Simulation summary

LDA run on CsGaSe2 in C2, no. 5 (remark: doubtful) finished: volume = 34.3 Å^3/atom
r²SCAN run on SrCu2O3 in Pmmn, no. 59, -1% uniaxial deformation along [001] finished: volume = 13.1 Å^3/atom
r²SCAN run on Zr4N in Pm-3m finished: volume = 19.0 Å^3/atom
PBEsol run on Hf4InGaO2 in P-6m2 finished: volume = 15.6 Å^3/atom
r²SCAN+rVV10 run on TaRuCoZn in F-43m finished: volume = 13.4 Å^3/atom
r²SCAN+D3(BJ)-ATM run on pseudobrookite MgTi2O5 finished: volume = 11.3 Å^3/atom; vs measured: volume 11.37 Å³/atom (diffraction)
PBEsol run on Ga2Al2P3Sb in C2 finished: volume = 22.2 Å^3/atom
HSE06 run on Zr3IrNi2Zn3 in P-62m, no. 189 finished: volume = 15.9 Å^3/atom
PET-MAD-S 1.6 (machine-learned potential) run on KLaBaF6 in P3, no. 143 (remark: doubtful) finished: volume = 16.3 Å^3/atom
SevenNet-l3i5 (machine-learned potential) run on TaMoCo4 in F-43m, no. 216 finished: volume = 12.4 Å^3/atom
PBEsol run on Mn2AlGe in I4mm, +2% uniaxial strain along [110] finished: volume = 13.3 Å^3/atom
HSE06 run on ZnInAlS4 in I-4, no. 82 finished: volume = 23.0 Å^3/atom
LDA run on Pt2AuAg3 in P4/mmm, no. 123, P = 3 GPa finished: volume = 15.4 Å^3/atom
PBEsol run on CsCl-type SrTe in Pm-3m finished: volume = 32.5 Å^3/atom
r²SCAN+rVV10 run on Sr2CoZnO2Se2 in P3m1, no. 156, -1% uniaxial deformation along [11-20] (remark: not the ground state) finished: volume = 20.0 Å^3/atom
r²SCAN run on FeMn3B2 in Fmm2, +1% biaxial strain in the (001) plane finished: volume = 8.6 Å^3/atom